PBE run on Pb₂SnNbO₆ in P4/mmm, at p = 15 GPa finished: density of states within about 0.2 eV of the Fermi level = 0.390 states/eV per atom
HSE06 run on MoSSe, isolated sheet (remark: doubtful) finished: ionization energy = 6.4 eV
PBEsol run on open-framework Si (Si24), uniaxial [010] strain of -3.6%, laterally clamped (remark: doubtful: the gap is so narrow that the bands may be inverted) finished: electron effective mass = 0.33 electron masses; vs observed: unstrained Si (phase not stated): electron mass = 0.19 m_e (lowest value of the anisotropic mass)
PBE run on rock-salt TaC in Fm-3m finished: density of states within about 0.2 eV of the Fermi level = 0.322 states/eV per atom, mean Fermi velocity = 9.466 10⁵ m/s
HSE06@PBE run on CsRbLi₄Cl₆ in C2/m, -0.5% (001) biaxial strain finished: calculated smallest direct gap = 6.447 eV
rev-vdW-DF2 run on alpha-HgI₂ in P4₂/nmc finished: shear modulus (Hill average) = 5.47 GPa, Young's modulus (Hill average) = 14.52 GPa, elastic constant C11 = 29.73 GPa, elastic constant C12 = 5.04 GPa, elastic constant C13 = 10.94 GPa; vs observed: shear modulus = 5.85 GPa (tetragonal, 293 K, Hill average from single-crystal constants, ultrasonic pulse)
PBE run on Mn₂CoAuGe₂ in P6̄m2 (remark: not the ground state) finished: calculated band gap = 0.0 eV
PBE run on MgSnSTe in P4/mmm, at 1 GPa finished: lattice constant a = 4.110 Å, lattice constant c = 6.056 Å, density = 4.914 g/cm³, mean distance to the nearest neighbour = 2.906 Å, shortest distance from Mg to its first shell of neighbours = 2.906 Å, longest distance from Mg to its first shell of neighbours = 3.028 Å
PW91 run on VFeC in P3m1, +1.6% uniaxial strain along [0001], other dimensions held finished: density of states within about 0.2 eV of the Fermi level = 0.897 states/eV per atom, mean Fermi velocity = 2.337 10⁵ m/s, spin polarisation near the Fermi level = 21.91 %, largest spin moment on one atom = 1.174 μB
PET-MAD-S 1.6 (machine-learned potential) run on Ta₃WMo₄N₄ in P4mm, -1.5% (001) biaxial strain finished: volume = 12 Å³ per atom
r2SCAN run on ordered Zr₀.₂₅Ti₀.₇₅N in Pm3̄m finished: volume = 10 Å³ per atom
revPBE run on LiAg₂ in Fd3̄m finished: density of states within about 0.2 eV of the Fermi level = 0.324 states/eV per atom
r2SCAN run on cubic Laves phase LuAl₂ in Fd3̄m finished: formation energy = -0.6 eV per atom
PBE run on ordered AlP₀.₅As₀.₅ in P3m1 finished: lowest optical phonon at the zone centre (negative if imaginary) = 87.46 cm⁻¹
PBEsol run on PNbSe4 in Cmmm finished: volume = 23 Å³ per atom
LDA (VWN) run on ZrS in P4/nmm, +2% biaxial strain in the (100) plane finished: density of states within about 0.2 eV of the Fermi level = 0.669 states/eV per atom, mean Fermi velocity = 4.692 10⁵ m/s
PET-OMAD-S (machine-learned potential) run on ZrNbN₂ in P3m1 finished: bulk modulus = 260 GPa
GW (G0W0@PBEsol) run on rhombohedral KNbO₃, initial symmetry R3m finished: calculated band gap = 3.9 eV
PBEsol run on Zr₂CN in P4/mmm finished: formation energy = -1.5 eV per atom
PBEsol run on ordered In₀.₅Ga₀.₅Se in I222 finished: volume = 24 Å³ per atom
PBE run on La₂NiZnS₆ in R3̄, +3% (0001) biaxial strain finished: density of states at the Fermi level = 0.505 states/eV per atom, energy relative to the unstrained cell = 13.08 meV/atom, mean in-plane stress, positive in tension = 3.489 GPa
PBE+U run on EuPt₂In₆Al in I4/mmm finished: lattice constant a = 4.644 Å, lattice constant c = 21.87 Å
PBE run on WMo3N4 in P-3m1, +1.5% biaxial strain in the (0001) plane finished: lattice constant a = 2.898 Å, lattice constant c = 11.36 Å, density = 10.60 g/cm³, mean distance to the nearest neighbour = 2.179 Å, shortest distance from W to its first shell of neighbours = 2.224 Å, longest distance from W to its first shell of neighbours = 2.224 Å
PBE run on h-ScN finished: volume = 14 Å³ per atom; vs observed: ScN (Fm-3m): volume = 11.39 Å³/atom (diffraction)
r2SCAN+rVV10 run on CaSn₃O₄ in Cm, at p = 2 GPa finished: hole mass (harmonic mean over directions) = 1.140 m_e
MACE-MPA-0+D3(BJ) (machine-learned potential) run on In4SeS3 in P-3m1, P-3m1 order with 17% unlike pairs finished: formation energy = -0.6 eV per atom
PBE run on ordered BaHf₀.₅Ti₀.₅Te₃ in P3̄m1, at p = 3 GPa finished: volume = 31 Å³ per atom
r2SCAN run on TiSiO₄ in P2, -1% (001) biaxial strain (remark: doubtful) finished: electron effective mass = 5.78 electron masses
HSE06@PBE run on InTe in R3m (remark: doubtful: differences from other cells or methods may come from unequal k-meshes, smearings or other settings) finished: calculated band gap = 0.7 eV; vs observed: InTe (I4/mcm): band gap = 0.22 eV (polycrystal, optical absorption)
PBE run on ordered HgTe₀.₂₅Se₀.₇₅ in P4̄3m, +3% (001) biaxial strain finished: energy relative to the unstrained cell = 5.728 meV/atom, mean in-plane stress, positive in tension = 0.961 GPa
PBEsol run on ordered Hf₀.₂₅Zr₀.₂₅Ti₀.₅Si in Pm, +0.5% (001) biaxial strain finished: density of states within about 0.2 eV of the Fermi level = 0.296 states/eV per atom
PET-OMat-S (machine-learned potential) run on Zn₂Te₃O₈ in C2/c, +3% (001) biaxial strain finished: energy relative to the unstrained cell = 7.524 meV/atom, mean in-plane stress, positive in tension = 2.428 GPa